DFT results

With SevenNet-l3i5 (machine-learned potential), we obtain for Rb3SbBr6 (Fm-3m) a mean atomic volume of 45 Å³/atom.

Calculations on Sc4PdAu2Ga (R-3m) with GGA-PBEsol yield a mean atomic volume of 18 Å³/atom.

Calculations on C13H16Ru (P212121) (at 2 GPa) with rVV10 yield a mean atomic volume of 8 Å³/atom. Measurements on C13H16Ru (P212121) at ambient pressure find a volume of 8.90 Å³/atom (150 K, diffraction).

With GGA-PBEsol, we obtain for Y2SbTe (Fd-3m) a mean atomic volume of 28 Å³/atom.

Calculations on rutile niobium dioxide (P4_2/mnm) with DFT-LDA yield a mean atomic volume of 11 Å³/atom. Measurements on NbO2 (I41/a) find a volume of 11.72 Å³/atom (diffraction).

Calculations on Sr4Ga6O12S (I-43m) (+0.75% biaxial strain in the (001) plane) with PET-OMat-S (machine-learned potential) yield a mean atomic volume of 19 Å³/atom.

Calculations on IrAg2CuAl4 (P3m1) with GGA-PBEsol yield a mean atomic volume of 16 Å³/atom.

Calculations on β-oxygen (O) with rVV10 (remark: doubtful: two programs disagree under rVV10) yield a mean atomic volume of 18 Å³/atom.